Simulation summary

We ran r²SCAN on CrCsS2 (R-3m) and found that its theoretical energy band gap is 1.73 eV.

When δ-zinc(II) chloride is calculated with LAK, the theoretical energy band gap is 4.88 eV.

When the (11-20) surface of delafossite CuInO2 (R-3m) (6.7 Å film) is calculated with r²SCAN, the theoretical energy band gap is 0.55 eV.

When a (110) film of tantalum(IV) carbide (about 10 Å thick) is calculated with PW91, the theoretical energy band gap is 0.00 eV.

We ran PBE+D3(BJ) on a sheet of HgCd2Cl6 (C2/m) (1 layer) and found that its theoretical energy band gap is 2.89 eV.

We ran HSE03 on the (001) facet of MgNaAs (P4/nmm) (21.6 Å film) and found that its theoretical energy band gap is 1.49 eV.

We ran HSE on a (11-20) film of germanium(II) telluride (about 13 Å thick) and found that its theoretical energy band gap is 1.04 eV.

We ran WC on the (010) facet of Ga5P4As (Cm) (5.9 Å film) and found that its theoretical energy band gap is 0.43 eV. When bulk Ga5P4As (alloy, F-43m) is measured, the band gap is 2.2 eV (300 K).

We ran PBE+D3(BJ) on Mo2SSe3 (Pmn21) and found that its theoretical energy band gap is 0.71 eV.

We ran DFT-LDA on rock-salt zinc monoxide (Fm-3m) and found that its theoretical energy band gap is 0.90 eV. When ZnO (P63mc) is measured, the band gap is 3.37 eV (powder, 10 K, photoluminescence).

When NbSSe (P63mc) is calculated with PW91, the theoretical energy band gap is 0.00 eV.

When corundum-type diindium trioxide (R-3c) is calculated with rSCAN, the theoretical energy band gap is 2.04 eV. Measurements on In2O3 (R-3c) find a band gap of 3.0 eV (corundum type, approximate).

We ran PBE+D3(BJ) on LiSbTe2 (R-3m) and found that its theoretical energy band gap is 0.73 eV.

When the (100) surface of Mn2Sb (P4/nmm) (3.9 Å film) is calculated with GGA-PBE (remark: not the ground state), the theoretical energy band gap is 0.00 eV.

When the (110) facet of TiCo (Pm-3m) (8.3 Å film) is calculated with RPBE (remark: doubtful), the theoretical energy band gap is 0.00 eV. In the lab, bulk TiCo (Pm-3m) shows a band gap of 0 eV (a metal, no gap).

When AlSrGe (P-6m2) is calculated with GGA-PBEsol, the theoretical energy band gap is 0.00 eV. Experimentally, it has a band gap of 0 eV (a metal, no gap).

We ran r²SCAN on the (10-10) surface of KAlMo2O8 (P-3m1) (9.7 Å film) and found that its theoretical energy band gap is 0.70 eV.

When a sheet of CrCuBr4 (P2/m) (1 layer) is calculated with vdW-DF2, the theoretical energy band gap is 0.00 eV.

We ran HSE06@PBE on lithium metagallate (P41212) and found that its theoretical energy band gap is 4.83 eV. Experimentally, LiGaO2 (Pna21) has a band gap of 5.2 eV.

When a (001) film of potassium fluoride (about 14 Å thick, with Ag for the outermost K) is calculated with HSE06@PBE, the theoretical energy band gap is 3.60 eV.

We ran GGA-PBEsol on NbTaLiNaO6 (R3) and found that its theoretical energy band gap is 3.19 eV.

We ran HSE06@PBE on GaInAl2O6 (R3) and found that its theoretical energy band gap is 5.07 eV.

When the (110) facet of caesium hafnium chloride (Fm-3m) (10.9 Å film) is calculated with HSE06@PBE, the theoretical energy band gap is 5.68 eV. When bulk Cs2HfCl6 (Fm-3m) is measured, the optical gap is 5.6 eV (powder, photoluminescence excitation maximum of the intrinsic 375 nm emission).

When a sheet of Bi3SbSeTe5 (Cm) (3 layers) is calculated with optB88-vdW, the theoretical energy band gap is 0.37 eV.

When HgPb3SeTe3 (Amm2) is calculated with mBJ, the theoretical energy band gap is 0.38 eV.

When Ca2Si (Fm-3m) is calculated with r²SCAN, the theoretical energy band gap is 0.78 eV. Experiment gives Ca2Si (Pnma) a band gap of 0.9 eV (298 K, from conductivity slope or optical absorption edge, not stated which).

We ran GGA-PBE on wurtzite AlAs (P63mc) and found that its theoretical energy band gap is 1.68 eV. Measurements on AlAs (F-43m) find a band gap of 2.16 eV (298 K).

When a (001) film of gold (about 10 Å thick, with Pt for the outermost Au) is calculated with RPBE, the theoretical energy band gap is 0.00 eV.

We ran HSE on a sheet of NiClI (R3m) (1 layer) and found that its theoretical energy band gap is 2.12 eV.

We ran HSE on the (11-20) facet of ZnCd2Te3 (P3m1) (9.0 Å film) and found that its theoretical energy band gap is 2.39 eV.

When Al2GaInSb4 (Cm) is calculated with PBE+SOC, the theoretical energy band gap is 0.00 eV.

When a sheet of ZrSnSe4 (C2/m) (2 layers) is calculated with r2SCAN+rVV10, the theoretical energy band gap is 0.00 eV.